First-principles data

formula & symmetry & system & lab value & functional & remark & total magnetic moment per atom [μB per atom] \\
\hline
Ba$_3$CaFe$_2$O$_9$ & #164 & - & - & HSE06 & not the ground state & 0.4 \\
LaCo2Ga & R-3m & - & - & PBEsol & - & 0.2 \\
MnPt$_5$ & #65 & - & - & vdW-DF & - & 0.8 \\
TiV$_2$S$_4$Se$_2$ & #164 & - & - & vdW-DF & - & 0.2 \\
CsCl-type FeV & - & - & saturation moment per atom = 0.41 μB (saturation magnetisation) & LDA & - & 0.3 \\
CdAg$_2$VS$_4$ & #82 & - & - & HSE06 & - & 0.1 \\
MnRhPtGa & F-43m & - & - & r2SCAN & - & 1.2 \\
CaVZnF$_6$ & #149 & +1.2% isotropic strain within the (0001) plane & - & CAM-B3LYP & - & 0.3 \\
VNiC & #189 & - & - & LDA & - & 0.0 \\
HfRePtSe$_6$ & #156 & - & - & r2SCAN & - & 0.3 \\
τ-MnAl & P4/mmm & -0.5% uniaxial strain along [100] & - & HSE06 & - & 1.8 \\
OsHBr6 & C2/m & - & - & mBEEF & - & 0.0 \\